{"formula": "cubic yttrium nickel oxide (YNi₇O₁₂)", "sg": "Im-3, No. 204", "xc": "DFT-r2SCAN", "average volume per atom [Å³/atom]": 9.1}
{"formula": "tetragonal silver zinc indium sulfide (AgZn₂InS₄)", "sg": "I-42m, No. 121", "case": "(102) face", "xc": "DFT-r2SCAN", "surface energy σ [J/m²]": 0.49}
{"formula": "MgHgTe2", "sg": "I-42d", "case": "neutral Hg vacancy, Hg-rich", "xc": "r²SCAN+rVV10", "energy of formation [eV]": 2.22}
{"formula": "tetragonal intermetallic Pt₅Ag₂In", "sg": "P4/mmm, No. 123", "xc": "DFT-r2SCAN", "D_calc [g/cm³]": 16.72, "energy relative to the most stable decomposition products [meV/atom]": 75, "E_coh per atom [eV/atom]": 4.73, "DOS at the Fermi level [per eV per atom]": 0.80}
{"formula": "monoclinic magnesium titanium oxide (MgTiO₃)", "sg": "P2₁/c, No. 14", "xc": "DFT-r2SCAN", "average volume per atom [Å³/atom]": 9.9, "lab value": "MgTiO3 (R-3): volume 10.25 Å³/atom (diffraction)"}
{"formula": "cubic GeAs₄S₈", "sg": "F-43m, No. 216", "xc": "G0W0 from r²SCAN", "computed E_g (G0W0) [eV]": 1.49}
{"formula": "cubic intermetallic LuCo", "sg": "Pm-3m, No. 221", "xc": "DFT-r2SCAN", "average volume per atom [Å³/atom]": 17.6}
{"formula": "orthorhombic intermetallic CaSn₂Bi (021) surface", "sg": "Cmcm, No. 63", "xc": "r²SCAN+rVV10", "vacuum work function [eV]": 4.08}
{"formula": "orthorhombic HgCuTeBr", "sg": "Pmma, No. 51", "xc": "DFT-r2SCAN", "magnetic moment [μB per atom]": 0.00}
{"formula": "trigonal intermetallic Pd₃Ga₂Sn₄ (10-11) surface", "sg": "P-3m1, No. 164", "xc": "DFT-r2SCAN", "surface energy σ [J/m²]": 0.63}
{"formula": "LiNd3CuHf(SO4)4(TeO3)4", "sg": "P1", "xc": "r²SCAN+U", "bulk modulus [GPa]": 44}
{"formula": "Pt5Al", "sg": "P-62m", "xc": "DFT-r2SCAN", "average volume per atom [Å³/atom]": 15.0}
{"formula": "orthorhombic thallium yttrium bismuth oxide (TlY₂BiO₇)", "sg": "C222₁, No. 20", "xc": "DFT-r2SCAN", "computed band gap [eV]": 0.99}
{"formula": "K7Mo3O13", "sg": "Cmc21", "xc": "r²SCAN+U", "computed minimum direct band gap [eV]": 2.09}
{"formula": "Mg5Cd3Hf4O16", "sg": "C2", "xc": "DFT-r2SCAN", "formation energy [eV/atom]": -2.93}
{"formula": "hexagonal gallium sulfide (Ga₂S₃)", "sg": "P6₃cm, No. 185", "xc": "r²SCAN+rVV10, without spin-orbit coupling, at 300 K", "electron density-of-states effective mass [m₀]": 0.43, "hole density-of-states effective mass [m₀]": 4.38}